First-principles data

Calculations on a random alloy of Sc0.733Mg0.267S in Fm-3m with DFT-r2SCAN yield a volume per atom of 17.7 Å3/atom. With DFT-r2SCAN, we obtain for Ag2HgSiS4 in I-42m a volume per atom of 22.4 Å3/atom. With DFT-r2SCAN, we obtain for a random alloy of Ba0.5Ca0.5Al4 in I4/mmm a volume per atom of 22.3 Å3/atom. With DFT-r2SCAN, we obtain for a random mixed crystal of Cu0.25Ag0.75CrSe2 in R3m a volume per atom of 20.7 Å3/atom. Calculations on Sc2WO6 in P42/mnm with DFT-r2SCAN yield a volume per atom of 11.7 Å3/atom. Calculations on BaMnS2 in Cmcm with r2SCAN+rVV10 yield a volume per atom of 24.9 Å3/atom. With DFT-r2SCAN, we obtain for Sc4AsS2 in Cmcm a volume per atom of 19.2 Å3/atom. In the lab, C8H6Br2CdN4 (Cmcm) shows a volume of 13.17 Å³/atom (223 K, diffraction). Calculations on C8H6Br2CdN4 in Cmcm with r2SCAN+rVV10 yield a volume per atom of 12.9 Å3/atom. Calculations on S4I2O15 in P1 with r2SCAN+rVV10 yield a volume per atom of 14.2 Å3/atom. With DFT-r2SCAN, we obtain for La3YO6 in Ia-3 a volume per atom of 17.5 Å3/atom. Calculations on a random mixed crystal of LaSc0.5Pd0.5O3 in Pnma with DFT-r2SCAN yield a volume per atom of 13.2 Å3/atom. With DFT-r2SCAN, we obtain for a random alloy of Nb1.5V1.5B2 in P4/mbm a volume per atom of 11.3 Å3/atom.